Q: What does DFT (r2SCAN) give for ordered SnTe₀.₅S₀.₅ in P4/mmm (on the lattice of Pb2TeS)?
A: The isotropic shear modulus μ (Hill approximation) is 25.49 GPa, the aggregate Young's modulus Y (VRH) is 61.47 GPa, the single-crystal elastic constant C11 is 68.00 GPa, the single-crystal elastic constant C12 is 30.62 GPa, the single-crystal elastic constant C13 is 6.62 GPa and the single-crystal elastic constant C33 is 89.74 GPa.

Q: What does SevenNet-0 (machine-learned potential) give for intermetallic BaCoAgIn₂ in I4mm?
A: The isotropic shear modulus μ (Hill approximation) is 13.63 GPa, the aggregate Young's modulus Y (VRH) is 37.21 GPa, the single-crystal elastic constant C11 is 68.61 GPa, the single-crystal elastic constant C12 is 20.81 GPa, the single-crystal elastic constant C13 is 44.61 GPa and the single-crystal elastic constant C33 is 64.93 GPa.

Q: What does DFT (PBE) give for magnesium silver phosphide (MgAgP) in Pnma?
A: The isotropic shear modulus μ (Hill approximation) is 17.33 GPa, the aggregate Young's modulus Y (VRH) is 48.40 GPa, the ν_H is 0.396, the longitudinal wave velocity of the polycrystalline aggregate is 4.451 km s⁻¹, the polycrystalline transverse sound velocity is 1.844 km s⁻¹ and the Debye temperature from elastic constants is 238.3 K.

Q: What does MACE-MPA-0 (machine-learned potential) give for magnesium iron telluride (MgFeTe₂) in P4̄m2 (remark: not the ground state)?
A: The isotropic shear modulus μ (Hill approximation) is 14.26 GPa, the aggregate Young's modulus Y (VRH) is 38.40 GPa, the single-crystal elastic constant C11 is 66.79 GPa, the single-crystal elastic constant C12 is 26.01 GPa, the single-crystal elastic constant C13 is 34.53 GPa and the single-crystal elastic constant C33 is 51.77 GPa.

Q: What does DFT (LDA) give for cubic perovskite AgMgF₃?
A: The isotropic shear modulus μ (Hill approximation) is 50.08 GPa, the aggregate Young's modulus Y (VRH) is 131.3 GPa, the single-crystal elastic constant C11 is 210.2 GPa, the single-crystal elastic constant C12 is 68.27 GPa and the single-crystal elastic constant C44 is 39.53 GPa.

Q: What does SevenNet-l3i5 (machine-learned potential) give for Co3RuGeSi3 in R3?
A: The isotropic shear modulus μ (Hill approximation) is 68.96 GPa, the aggregate Young's modulus Y (VRH) is 183.4 GPa, the single-crystal elastic constant C11 is 273.1 GPa, the single-crystal elastic constant C12 is 131.6 GPa, the single-crystal elastic constant C13 is 126.7 GPa and the single-crystal elastic constant C33 is 297.9 GPa.

Task: estimate the DFT (PBEsol) result for B2 AlRh in Pm3̄m (on the lattice of FeRh).
Answer: isotropic shear modulus μ (Hill approximation) 98.77 GPa, aggregate Young's modulus Y (VRH) 257.1 GPa, single-crystal elastic constant C11 315.5 GPa, single-crystal elastic constant C12 166.4 GPa, single-crystal elastic constant C44 119.3 GPa and Drude plasma energy ħω_p averaged over directions 4.929 eV

Q: What does PET-MAD-S 1.6 (machine-learned potential) give for Nb₂Mo₂CP₃ in P3m1?
A: The isotropic shear modulus μ (Hill approximation) is 134.6 GPa, the aggregate Young's modulus Y (VRH) is 329.6 GPa, the single-crystal elastic constant C11 is 323.1 GPa, the single-crystal elastic constant C12 is 106.4 GPa, the single-crystal elastic constant C13 is 129.2 GPa and the single-crystal elastic constant C33 is 446.3 GPa.

Task: estimate the MACE-MPA-0 (machine-learned potential) result for niobium tungsten vanadium silicide (NbWVSi₆) in Fmm2.
Answer: isotropic shear modulus μ (Hill approximation) 144.4 GPa and aggregate Young's modulus Y (VRH) 356.9 GPa

Q: What does PET-OMat-S (machine-learned potential) give for ordered In₀.₅Al₀.₅Sb in P4̄m2 (on the lattice of GaAlSb2)?
A: The isotropic shear modulus μ (Hill approximation) is 20.00 GPa, the aggregate Young's modulus Y (VRH) is 54.53 GPa, the single-crystal elastic constant C11 is 99.58 GPa, the single-crystal elastic constant C12 is 42.47 GPa, the single-crystal elastic constant C13 is 58.08 GPa and the single-crystal elastic constant C33 is 81.22 GPa.

In the lab, PbZr0.5Ti0.5O3 (alloy) shows a shear modulus of 30 GPa (ceramic, sample possibly porous).
Task: estimate the DFT (PBE) result for Pb2ZrTiO6 in P4mm.
Answer: isotropic shear modulus μ (Hill approximation) 33.64 GPa, aggregate Young's modulus Y (VRH) 87.00 GPa, energy difference ΔE with respect to the Pmm2 phase -7.80 meV/atom, ν_H 0.293 and longitudinal wave velocity of the polycrystalline aggregate 3.908 km s⁻¹

Q: What does GFN1-xTB (tight binding) give for ordered In₀.₄Ga₀.₆N in R3m?
A: The isotropic shear modulus μ (Hill approximation) is 41.06 GPa, the aggregate Young's modulus Y (VRH) is 106.9 GPa, the single-crystal elastic constant C11 is 145.7 GPa, the single-crystal elastic constant C12 is 60.15 GPa, the single-crystal elastic constant C13 is 56.54 GPa and the single-crystal elastic constant C33 is 171.3 GPa.

Measurements on InP (F-43m) find a shear modulus of 33 GPa and a Young's modulus of 89 GPa.
Q: What does PET-OMAD-S (machine-learned potential) give for indium(III) phosphide in P6̄m2?
A: The isotropic shear modulus μ (Hill approximation) is 22.96 GPa, the aggregate Young's modulus Y (VRH) is 62.11 GPa and the energy difference ΔE with respect to the zincblende phase is 340.5 meV/atom.

Q: What does PET-OMAD-S (machine-learned potential) give for intermetallic KMgBi in P4/nmm?
A: The isotropic shear modulus μ (Hill approximation) is 12.49 GPa, the aggregate Young's modulus Y (VRH) is 30.99 GPa, the single-crystal elastic constant C11 is 44.67 GPa, the single-crystal elastic constant C12 is 9.36 GPa, the single-crystal elastic constant C13 is 10.73 GPa and the single-crystal elastic constant C33 is 30.54 GPa.

Q: What does DFT (r2SCAN) give for ordered Ga₀.₅Al₀.₅P in P3m1?
A: The isotropic shear modulus μ (Hill approximation) is 53.20 GPa, the aggregate Young's modulus Y (VRH) is 133.1 GPa, the single-crystal elastic constant C11 is 167.0 GPa, the single-crystal elastic constant C12 is 57.55 GPa and the single-crystal elastic constant C13 is 39.49 GPa.

Task: estimate the PET-OMat-S (machine-learned potential) result for ordered AlP₀.₆As₀.₄ in R3m.
Answer: isotropic shear modulus μ (Hill approximation) 43.54 GPa, aggregate Young's modulus Y (VRH) 109.5 GPa, ν_H 0.258, empirically predicted hardness H_V 6.575 GPa, longitudinal wave velocity of the polycrystalline aggregate 6.827 km s⁻¹ and polycrystalline transverse sound velocity 3.899 km s⁻¹

Q: What does DFT (PBEsol) give for indium gallium aluminum antimonide (In₂GaAlSb₄) in Pmm2?
A: The isotropic shear modulus μ (Hill approximation) is 23.68 GPa and the aggregate Young's modulus Y (VRH) is 60.41 GPa.

Task: estimate the DFT (LDA) result for In2PAs in P-4m2 (remark: doubtful: the k-mesh, or the interpolation on it, may be too coarse).
Answer: isotropic shear modulus μ (Hill approximation) 26.47 GPa, aggregate Young's modulus Y (VRH) 69.17 GPa, single-crystal elastic constant C11 99.77 GPa, single-crystal elastic constant C12 34.40 GPa, ν_H 0.306 and empirically predicted hardness H_V 3.997 GPa

Q: What does DFT (PBE) give for ordered Sn₀.₀₆₂₅Ge₀.₀₆₂₅Si₀.₈₇₅ in P4̄2m?
A: The isotropic shear modulus μ (Hill approximation) is 56.97 GPa, the aggregate Young's modulus Y (VRH) is 138.7 GPa, the single-crystal elastic constant C11 is 140.1 GPa, the single-crystal elastic constant C12 is 52.71 GPa and the single-crystal elastic constant C13 is 52.76 GPa.

Q: What does PET-OMat-S (machine-learned potential) give for nickel tin niobium oxide (NiSnNb₂O₈) in C2/m?
A: The isotropic shear modulus μ (Hill approximation) is 43.81 GPa, the aggregate Young's modulus Y (VRH) is 109.2 GPa, the ν_H is 0.247, the longitudinal wave velocity of the polycrystalline aggregate is 5.224 km s⁻¹, the polycrystalline transverse sound velocity is 3.028 km s⁻¹ and the Debye temperature from elastic constants is 412.9 K.

Task: estimate the DFT (PBEsol) result for strontium zirconium lead oxide (Sr₂ZrPbO₆) in Fm3̄m.
Answer: isotropic shear modulus μ (Hill approximation) 68.13 GPa, aggregate Young's modulus Y (VRH) 176.8 GPa, single-crystal elastic constant C11 280.7 GPa, single-crystal elastic constant C12 77.98 GPa and single-crystal elastic constant C44 51.96 GPa

Task: estimate the PET-OMat-S+D3(BJ) (machine-learned potential) result for Zn2SeTe in P3m1.
Answer: isotropic shear modulus μ (Hill approximation) 22.02 GPa, aggregate Young's modulus Y (VRH) 58.11 GPa, single-crystal elastic constant C11 84.90 GPa, single-crystal elastic constant C12 42.42 GPa, single-crystal elastic constant C13 30.41 GPa and single-crystal elastic constant C33 106.6 GPa

Task: estimate the MACE-MPA-0 (machine-learned potential) result for intermetallic FeCo₂PtNi₄ in P4̄m2.
Answer: isotropic shear modulus μ (Hill approximation) 102.8 GPa, aggregate Young's modulus Y (VRH) 265.2 GPa, single-crystal elastic constant C11 301.6 GPa, single-crystal elastic constant C12 162.4 GPa, single-crystal elastic constant C13 168.8 GPa and single-crystal elastic constant C33 296.6 GPa

Task: estimate the MACE-MPA-0 (machine-learned potential) result for gallium scandium oxide (GaScO₃) in R3̄c.
Answer: isotropic shear modulus μ (Hill approximation) 65.36 GPa, aggregate Young's modulus Y (VRH) 168.9 GPa, single-crystal elastic constant C11 282.3 GPa, single-crystal elastic constant C12 136.3 GPa, single-crystal elastic constant C13 80.32 GPa and single-crystal elastic constant C33 149.2 GPa

Q: What does GFN1-xTB (tight binding) give for SnGe in Pmma?
A: The isotropic shear modulus μ (Hill approximation) is 20.94 GPa, the aggregate Young's modulus Y (VRH) is 56.83 GPa, the ν_H is 0.357, the empirically predicted hardness H_V is 3.161 GPa, the longitudinal wave velocity of the polycrystalline aggregate is 4.098 km s⁻¹ and the polycrystalline transverse sound velocity is 1.931 km s⁻¹.

Q: What does DFT (PBE) give for cubic perovskite barium plumbate?
A: The isotropic shear modulus μ (Hill approximation) is 59.61 GPa, the aggregate Young's modulus Y (VRH) is 148.9 GPa, the single-crystal elastic constant C11 is 198.5 GPa, the single-crystal elastic constant C12 is 48.96 GPa, the single-crystal elastic constant C44 is 51.21 GPa and the ν_H is 0.249.

Q: What does MACE-MPA-0 (machine-learned potential) give for MgZn4O5 in R3m?
A: The isotropic shear modulus μ (Hill approximation) is 43.23 GPa, the aggregate Young's modulus Y (VRH) is 116.5 GPa, the single-crystal elastic constant C11 is 202.6 GPa, the single-crystal elastic constant C12 is 97.62 GPa, the single-crystal elastic constant C13 is 81.87 GPa and the single-crystal elastic constant C33 is 214.8 GPa.

Q: What does DFT (PBE) give for lanthanum copper zirconium oxide (LaCuZr₂O₆) in P4/mmm?
A: The isotropic shear modulus μ (Hill approximation) is 46.38 GPa, the aggregate Young's modulus Y (VRH) is 126.8 GPa, the single-crystal elastic constant C11 is 284.4 GPa, the single-crystal elastic constant C12 is 64.71 GPa and the single-crystal elastic constant C13 is 112.8 GPa.

Task: estimate the SevenNet-0 (machine-learned potential) result for L12 ThRh₃.
Answer: isotropic shear modulus μ (Hill approximation) 39.50 GPa, aggregate Young's modulus Y (VRH) 109.9 GPa, single-crystal elastic constant C11 227.8 GPa, single-crystal elastic constant C12 137.1 GPa, single-crystal elastic constant C44 36.02 GPa and ν_H 0.391

Q: What does PET-OMAD-S (machine-learned potential) give for palladium(II) selenide in Fm3̄m?
A: The isotropic shear modulus μ (Hill approximation) is 25.16 GPa, the aggregate Young's modulus Y (VRH) is 70.52 GPa, the single-crystal elastic constant C11 is 245.4 GPa, the single-crystal elastic constant C12 is 56.01 GPa, the single-crystal elastic constant C44 is 5.65 GPa and the ν_H is 0.401.

In experiments on Co (Fm-3m), the Young's modulus is 199.7 GPa (β (fcc), 298 K), the C11 is 225 GPa (298 K), the C12 is 160 GPa (298 K), the C44 is 92 GPa (298 K) and the Poisson's ratio is 0.337 (β (fcc), 298 K). In experiments on Co (P63/mmc), the shear modulus is 75 GPa.
Task: estimate the CHGNet 0.3.0 (machine-learned potential) result for fcc cobalt.
Answer: isotropic shear modulus μ (Hill approximation) 45.80 GPa, aggregate Young's modulus Y (VRH) 122.0 GPa, single-crystal elastic constant C11 146.2 GPa, single-crystal elastic constant C12 108.3 GPa, single-crystal elastic constant C44 81.52 GPa and ν_H 0.332

Q: What does DFT (PBEsol) give for ordered In₀.₅Ga₀.₅Sb in P3m1 (remark: doubtful)?
A: The isotropic shear modulus μ (Hill approximation) is 23.83 GPa, the aggregate Young's modulus Y (VRH) is 60.93 GPa, the single-crystal elastic constant C11 is 78.95 GPa, the single-crystal elastic constant C12 is 31.35 GPa, the single-crystal elastic constant C13 is 23.73 GPa and the single-crystal elastic constant C33 is 97.35 GPa.